DFT results

We ran HSE06+D3 on In7GaSe4S4 (space group P3m1) (-1.5% uniaxial strain along [0001]) and found that its theoretical band gap E$_{g}$ is 1.36 eV.
When AgSbSe (space group No. 62) (ε_[001] = -0.8%, uniaxial) is calculated with optB88-vdW, the theoretical band gap E$_{g}$ is 0.00 eV.
Experiment gives LiO (P63/mmc) an optical gap of 3.0 eV (powder, 295 K, UV/Vis diffuse reflectance). When hexagonal LiO (space group P63/mmc) (started as P63/mmc) is calculated with PBEsol+D3(BJ), the theoretical band gap E$_{g}$ is 2.07 eV.
In experiments on PbWO4 (I41/a), the band gap is 4.7 eV (thermoluminescence and photocurrent). When scheelite-type PbWO$_{4}$ (space group No. 88) is calculated with LC-ωPBE, the theoretical band gap E$_{g}$ is 9.22 eV.
When MgZnSn$_{2}$P$_{4}$O$_{16}$ (space group No. 12) is calculated with DD-PBE0, the theoretical band gap E$_{g}$ is 6.26 eV.
When SrCuMnGe2 (space group F222) (I-4m2 order) is calculated with HSE06, the theoretical band gap E$_{g}$ is 0.00 eV.
We ran GW (G0W0@PBEsol) on TiSnS$_{4}$ (space group No. 115) and found that its theoretical band gap E$_{g}$ is 1.45 eV.
We ran PBEsol+DMFT on B2 CoGa (biaxially strained by -0.75% in the (111) plane) and found that its theoretical band gap E$_{g}$ is 0.00 eV.
When CaBaGeS4 (space group P2_1/m, monoclinic) (-2% strain applied along the [100] axis) is calculated with evGW0@PBEsol, the theoretical band gap E$_{g}$ is 4.17 eV.
We ran r²SCAN on TaRu3 (space group Pm-3m) (on the lattice of VRu3) and found that its theoretical band gap E$_{g}$ is 0.00 eV.
We ran r²SCAN on CrPtF$_{6}$ (space group No. 2) (antiferromagnetic order between adjacent (100) planes) and found that its theoretical band gap E$_{g}$ is 0.89 eV.
When CaIn2Sb (space group P4/mmm) is calculated with mBEEF (remark: doubtful: it relaxed to a cell whose proportions differ from the given one's by over 8%), the theoretical band gap E$_{g}$ is 0.00 eV.
When Cd$_{3}$Hg$_{5}$Se$_{4}$Te$_{4}$ (space group No. 160) is calculated with r²SCAN, the theoretical band gap E$_{g}$ is 0.00 eV.
We ran DD-r²SCANH on KAlO$_{2}$ (space group No. 61) (biaxially strained by -0.8% in the (001) plane) and found that its theoretical band gap E$_{g}$ is 8.26 eV.
When Ni5GaAs (space group P4/mmm) is calculated with HISS, the theoretical band gap E$_{g}$ is 0.00 eV.
We ran BLYP on Rb$_{3}$ReH$_{6}$ (space group No. 225) and found that its theoretical band gap E$_{g}$ is 0.00 eV.